Simulation summary

Crystal	Space group	Functional	Volume at 300 K with vibrations by a learned potential [Å³ per atom]	experiment
V₃BN	Cmcm, No. 63	a learned potential, at 300 K with vibrations, on a structure that the potential relaxed and DFT didn't	9.95	-
Pr2MgPd4Ag2	C2/m	a learned potential, at 300 K with vibrations, on a structure that the potential relaxed and DFT didn't	19.33	-
TiCoB3	Cmcm	a learned potential, at 300 K with vibrations, on a structure that the potential relaxed and DFT didn't	8.27	-
Ir₅CuZn₂B₂	P4/mbm, No. 127	a learned potential, at 300 K with vibrations, on a structure that the potential relaxed and DFT didn't	12.45	-
LuCo₆Ni₆B₆	R-3m, No. 166	a learned potential, at 300 K with vibrations, on a structure that the potential relaxed and DFT didn't	9.84	-
LuCrC₂	Pnma, No. 62	a learned potential, at 300 K with vibrations, on a structure that the potential relaxed and DFT didn't	11.26	-
columbite-type zinc metavanadate	-	a learned potential, at 300 K with vibrations, on a structure that the potential relaxed and DFT didn't	10.15	ZnV2O6 (C2): volume 11.07 Å³/atom (diffraction)
Li₄MgRh₆Sb₆	Im-3m, No. 229	a learned potential, at 300 K with vibrations, on a structure that the potential relaxed and DFT didn't	18.58	-
MgSn₂Sb₂	R-3m, No. 166	a learned potential, at 300 K with vibrations, on a structure that the potential relaxed and DFT didn't	27.98	-
Mg₂Ir₄CuSiB₂	P4/mbm, No. 127	a learned potential, at 300 K with vibrations, on a structure that the potential relaxed and DFT didn't	12.39	-
Ba₄MgRh₆Sb₆	Im-3m, No. 229	a learned potential, at 300 K with vibrations, on a structure that the potential relaxed and DFT didn't	24.01	-
KTbTl₄Pb₂	I4/mmm, No. 139	a learned potential, at 300 K with vibrations, on a structure that the potential relaxed and DFT didn't	28.13	-
Tl₃BiTe₃	R3c, No. 161	a learned potential, at 300 K with vibrations, on a structure that the potential relaxed and DFT didn't	33.36	-
MoNiP₂	P6₃/mmc, No. 194	a learned potential, at 300 K with vibrations, on a structure that the potential relaxed and DFT didn't	13.38	-
ErCdGa₃	Imma, No. 74	a learned potential, at 300 K with vibrations, on a structure that the potential relaxed and DFT didn't	19.54	-
Y₃Au₃Sb₄	I-43d, No. 220	a learned potential, at 300 K with vibrations, on a structure that the potential relaxed and DFT didn't	23.71	volume 23.66 Å³/atom (diffraction)
LaLuCo₄	F-43m, No. 216	a learned potential, at 300 K with vibrations, on a structure that the potential relaxed and DFT didn't	15.95	-
K₂LiCuF₆	Fm-3m, No. 225	a learned potential, at 300 K with vibrations, on a structure that the potential relaxed and DFT didn't	12.51	-
LuMnRh₂	Fm-3m, No. 225	a learned potential, at 300 K with vibrations, on a structure that the potential relaxed and DFT didn't	16.29	-
TbNi₂As₂	P4/nmm, No. 129	a learned potential, at 300 K with vibrations, on a structure that the potential relaxed and DFT didn't	15.97	-
Mg2Pd5HgTl2	R-3m	a learned potential, at 300 K with vibrations, on a structure that the potential relaxed and DFT didn't	16.96	-
LaTc₂Si₂	I4/mmm, No. 139	a learned potential, at 300 K with vibrations, on a structure that the potential relaxed and DFT didn't	18.15	-
Zr₅Sb₃P	P6₃/mcm, No. 193	a learned potential, at 300 K with vibrations, on a structure that the potential relaxed and DFT didn't	20.66	-
β-lithium metatitanate	-	a learned potential, at 300 K with vibrations, on a structure that the potential relaxed and DFT didn't	8.93	volume 8.86 Å³/atom (diffraction)
Na₂Pd₃Ge₅	Ibam, No. 72	a learned potential, at 300 K with vibrations, on a structure that the potential relaxed and DFT didn't	18.38	-
NaPdIn₄	Pmma, No. 51	a learned potential, at 300 K with vibrations, on a structure that the potential relaxed and DFT didn't	23.21	-
Ca₄MgRh₆Sb₆	Im-3m, No. 229	a learned potential, at 300 K with vibrations, on a structure that the potential relaxed and DFT didn't	20.61	-
Li₃MoF₆	R3, No. 146	a learned potential, at 300 K with vibrations, on a structure that the potential relaxed and DFT didn't	10.68	-
MoZn9	R-3m	a learned potential, at 300 K with vibrations, on a structure that the potential relaxed and DFT didn't	14.86	-
BaPt₄Sn₁₂	Im-3, No. 204	a learned potential, at 300 K with vibrations, on a structure that the potential relaxed and DFT didn't	24.65	-
GdNi₂B₆	Immm, No. 71	a learned potential, at 300 K with vibrations, on a structure that the potential relaxed and DFT didn't	9.13	-
Sc₂NbSn₂B₄	P-6m2, No. 187	a learned potential, at 300 K with vibrations, on a structure that the potential relaxed and DFT didn't	13.94	-